Simulation summary

Q: What does GGA-PBEsol give for rocksalt lanthanum monoantimonide (Fm-3m, No. 225)?
A: The cell parameter a is 6.451 Å.
In experiments on it, a = 6.49 Å (powder, X-ray diffraction).

Task: estimate the GGA-PBE result for the C_P defect (site 2 of 3) in Ga4P3N (Cm, No. 8) (8.33% C-doped).
Answer: cell parameter a 13.68 Å, unit-cell parameter b 3.665 Å, c-axis length 6.382 Å, ⟨d_NN⟩ (dopant site, 4-fold coordination) 2.033 Å and relative variation of the volume per atom -3.438 %

Task: estimate the GGA-PBEsol result for ZrTiN2 (R-3m).
Answer: cell parameter a 3.101 Å and c-axis length 30.40 Å

Q: What does GGA-PBEsol give for the P_S defect in Cs2MnS2 (Ibam, No. 72) (25% P-doped)?
A: The cell parameter a is 7.154 Å, the unit-cell parameter b is 13.97 Å, the c-axis length is 6.341 Å, the ⟨d_NN⟩ (dopant site, 2-fold coordination) is 2.339 Å and the relative variation of the volume per atom is -0.043 %.

Q: What does r²SCAN give for the Cd_Ga defect (site 2 of 2) in Sc2InGa2N5 (R3m, No. 160) (on 1 of 8 sublattice sites)?
A: The cell parameter a is 3.175 Å, the c-axis length is 38.11 Å, the ⟨d_NN⟩ (dopant site, 6-fold coordination) is 2.306 Å and the relative variation of the volume per atom is 1.875 %.

Q: What does r²SCAN give for the P_N defect (site 3 of 4) in WMo7N8 (Pmm2, No. 25) (6.25% P-doped)?
A: The cell parameter a is 2.877 Å, the unit-cell parameter b is 11.51 Å, the c-axis length is 4.984 Å, the ⟨d_NN⟩ (dopant site, 6-fold coordination) is 2.308 Å and the relative variation of the volume per atom is 3.018 %.

Task: estimate the LDA result for an ultrathin sheet of hafnium disulphide.
Answer: cell parameter a 3.564 Å and vertical height h between the lowest and highest atoms 2.877 Å

Task: estimate the GGA-PBEsol result for the Bi_Sn defect in SnSiGe2 (P3m1, No. 156) (on 1 of 9 sublattice sites).
Answer: cell parameter a 4.130 Å, c-axis length 6.810 Å, ⟨d_NN⟩ (dopant site, 4-fold coordination) 2.688 Å and relative variation of the volume per atom 0.885 %